First-principles data

At the DFT-PBE level, a (11-20) slab of GaAlBAs3 (P3m1) (3.8 Å thick) shows an electron affinity of 3.87 eV.

According to DFT-PBEsol, a (1 0 0) slab of ordered Cd0.8Zn0.2S0.6Se0.4 (Imm2) (8.2 Å thick) has an electron affinity of 4.26 eV.

According to DFT-PBE, a (0001) slab of ScInO3 (R-3) (9.7 Å thick) has an electron affinity of 3.41 eV.

At the PBE+D3(BJ) level, a sheet of In6TeSSe4 (Cm) (1 layer) (remark: doubtful) shows an electron affinity of 4.23 eV.

At the PW91 level, a (10-10) slab of ZnO (zinc monoxide) (5.7 Å thick) shows an electron affinity of 4.53 eV. Experiment gives the (10-10) surface of ZnO (P63mc) an electron affinity of 4.6 eV ((10-10) face).

According to SCAN, a (1 0 0) slab of ordered Sn0.25Si0.75 (P2/m) (5.7 Å slab, dangling bonds saturated with H) has an electron affinity of 3.51 eV.

According to DFT (LDA), a two-dimensional (2D) nanosheet of gamma-gallium monoselenide (R3m) (layer number N = 1) has an electron affinity of 3.86 eV. In the lab, GaSe (phase not stated) shows an electron affinity of 3.35 eV.

According to DFT-PBEsol, the (100) surface of Mg4ZnO5 (C2/m) (12.9 Å film) has an electron affinity of 4.06 eV.

According to DFT-PBE, a (1 0 0) slab of Si3GeSn2 (Imm2) (8.2 Å slab, dangling bonds saturated with H) has an electron affinity of 3.47 eV.

At the DFT-PBE level, the (100) surface of Ga5AsSb4 (Imm2) (8.7 Å film) shows an electron affinity of 3.99 eV.

According to HSE06@PBE, a (0 1 0) slab of In2GaP2As (Imm2) (18.4 Å thick) has an electron affinity of 3.93 eV.

According to DFT-PBE, the (110) surface of rock-salt RbBr (Fm-3m) (12.4 Å film) has an electron affinity of 1.76 eV.